DFT results

According to r2SCAN+U, K$_3$Zn$_2$CoF$_9$ (space group P-3m1) has an average volume per atom of 13 Å^3/atom.
At the r²SCAN level, DyCu3Ga2 (space group P6/mmm, #191) shows an average volume per atom of 16 Å^3/atom.
At the r2SCAN+rVV10 level, SiI$_2$Br (space group C2/m) shows an average volume per atom of 39 Å^3/atom.
At the r2SCAN+rVV10 level, RbUS$_3$ (space group Pm-3m) shows an average volume per atom of 28 Å^3/atom.
At the r2SCAN+rVV10 level, C4H14Al2N2O10P2 (space group P21/c) shows an average volume per atom of 8 Å^3/atom. Experiment gives C4H14Al2N2O10P2 (P21/c) a volume of 8.56 Å³/atom (293 K, diffraction).
According to r2SCAN+U, Ce$_5$Hf$_2$O$_{12}$ (space group C2/m) has an average volume per atom of 15 Å^3/atom.
At the r²SCAN level, Ti$_5$MoPd$_4$ (space group P4/mmm) shows an average volume per atom of 16 Å^3/atom.
At the r²SCAN level, CsMgGaF$_6$ (space group Imma) shows an average volume per atom of 15 Å^3/atom.